Simulation summary

Within the study of a defect in HSE06 (with r2SCAN's lattice and size correction), the H interstitial in tetragonal Bi$_4$TiSi$_2$O$_{12}$ in I$\bar{4}$2d, tetragonal is found to have an interstitial H donor level below the CBM (HSE06) of 1.67 eV, a defect acceptor ionization energy E$_A$ − E$_V$ calculated with HSE06 of 3.39 eV, a HSE06 depth of the defect's deepest level from the nearer band edge of 1.67 eV and a HSE06 formation energy of H_i⁺ at the VBM (H$_2$ gas reference) of -1.70 eV.

Within HSE06, triclinic LiLa$_2$YTa$_2$O$_8$F$_4$ in P$\bar{1}$, triclinic is found to have a calculated min. direct gap of 6.01 eV.

triclinic Mg$_{16}$TcAs$_7$N$_{24}$ in P1, triclinic was studied in r2SCANh, where its calculated energy gap including spin-orbit interaction equals 1.86 eV, its density equals 3.88 g/cm^3 and its energy above the lowest-energy combination of other phases equals 70 meV/atom.

Within r2SCAN+rVV10, Li2MgNiAs2 in I-42d is found to have a ΔH$_f$ of -0.5 eV/atom.

Within r2SCAN+rVV10, the (110) clinoenstatite-type magnesium metagermanate surface (remark: about 0.3 eV less on a face of like energy) is found to have an electron affinity χ from a semilocal functional of 3.96 eV and an E$_{vac}$ − E$_{VBM}$ (semilocal DFT) of 7.33 eV.

cubic ScZrRu$_2$ in Fm$\bar{3}$m, cubic was studied in r²SCAN, where its density equals 8.39 g/cm^3, its energy above the lowest-energy combination of other phases equals -10 meV/atom, its E$_{coh}$ equals 6.28 eV/atom and its density of states at the Fermi energy equals 0.39 per eV per atom.

Within r²SCAN, hexagonal LiV$_3$N$_4$ in P6$_3$/mmc, hexagonal is found to have a rigidity modulus of 144 GPa and an elastic modulus of 357 GPa.

Within r²SCAN, orthorhombic Sm$_3$Si$_2$B$_{12}$ in Cmmm, orthorhombic is found to have a density of 5.37 g/cm^3, an energy above the lowest-energy combination of other phases of 58 meV/atom and a density of states at the Fermi energy of 0.17 per eV per atom.

monoclinic K$_2$Sc$_{12}$Ge$_3$P$_2$S$_{10}$ in C2/m, monoclinic was studied in r²SCAN, where its rigidity modulus equals 38 GPa and its elastic modulus equals 93 GPa.

Within r²SCAN, rhombohedral Ca$_5$In$_2$Te$_6$ in R$\bar{3}$m, rhombohedral is found to have a rigidity modulus of 19 GPa and an elastic modulus of 46 GPa.

monoclinic Bi$_4$TeSe$_5$ in P2/m, monoclinic was studied in HSE06, where its calculated electronic band gap equals 0.9 eV.

Within GGA-PBEsol, cubic Laves phase yttrium dialuminide is found to have a net spin moment of 0.0 μB per atom.

Within HSE06, triclinic Ga(OH)$_2$F in P$\bar{1}$, triclinic (carriers: electrons) (remark: or more) is found to have a smallest HSE06 direct gap between the first and second conduction bands near the band edge of 3 eV.

Within r2SCAN+U, orthorhombic ZnV$_3$O$_8$ in Iba2, orthorhombic is found to have an atomic volume of 12 Å^3/atom. In experiments on it, the volume is 12.44 Å³/atom (diffraction).

Within r²SCAN, cubic ScZr$_3$N in Pm$\bar{3}$m, cubic is found to have a bulk elastic modulus of 128 GPa.

the (0001) trigonal WAlGe surface in P3$_2$12, trigonal was studied in r²SCAN, where its vacuum work function equals 4.4 eV.